ZrSc2BaS4 (space group C2/m, monoclinic), +0.75% (001) biaxial strain
functional: PBE
unit-cell edge length a: 12.18 Å
cell parameter along the b axis: 3.754 Å
c-axis lattice parameter: 8.022 Å
ρ: 4.099 g/cc
mean nearest-neighbor separation: 2.614 Å
smallest first-neighbour distance of zirconium: 2.674 Å

β-Li3PO4 (space group Pmn21), +0.75% biaxial strain in the (100) plane
functional: PBE
unit-cell edge length a: 6.115 Å
cell parameter along the b axis: 5.314 Å
c-axis lattice parameter: 4.935 Å
ρ: 2.398 g/cc
mean nearest-neighbor separation: 1.707 Å
smallest first-neighbour distance of phosphorus: 1.559 Å
observed: Li3PO4 (Pmn21): a = 6.115, b = 5.239, c = 4.855 Å (diffraction, on the paper's own axes); unstrained Li3PO4 (lithiophosphate, Pmn21): density = 2.46 g/cm³ (measured specific gravity)